Simulation summary

With HSE06, we obtain for Ge₂S₃Se [Pm, monoclinic] ((100) in-plane biaxial strain of +2%, no out-of-plane cell relaxation) a computed smallest direct gap of 1.140 eV.

Calculations on Ti₂SiC [P4/mmm, tetragonal] (-0.5% [100] uniaxial strain) with PBEsol (remark: without LO-TO splitting) yield a highest Γ-point phonon frequency of 553 cm^-1.

Calculations on cristobalite-type GeO₂ [P4₁2₁2, tetragonal] with HSE06 yield a cell volume per atom of 15.6 Å3/atom. Experiment gives GeO2 (P42/mnm) a volume of 9.20 Å³/atom (diffraction).

With HSE06+D3, we obtain for Hf₂ZrSSe₅ [Cm, monoclinic] ((001) biaxial strain, ε = -1%) a cell volume per atom of 24.8 Å3/atom.

Calculations on Sb₄SSe₃Te₂ [R3m, rhombohedral] with rVV10 yield a computed smallest direct gap of 0.242 eV.

Calculations on NbTi₂C₂ [R3̄m, rhombohedral] with PBEsol yield a cell volume per atom of 12.1 Å3/atom.

With MACE-MPA-0 (machine-learned potential), we obtain for Zr₆CdAg [Pm3̄, cubic] a heat of formation of -0.05 eV per atom.

Calculations on Zn₅S₂Te₃ [Imm2, orthorhombic] with PBEsol yield a cell volume per atom of 24.1 Å3/atom.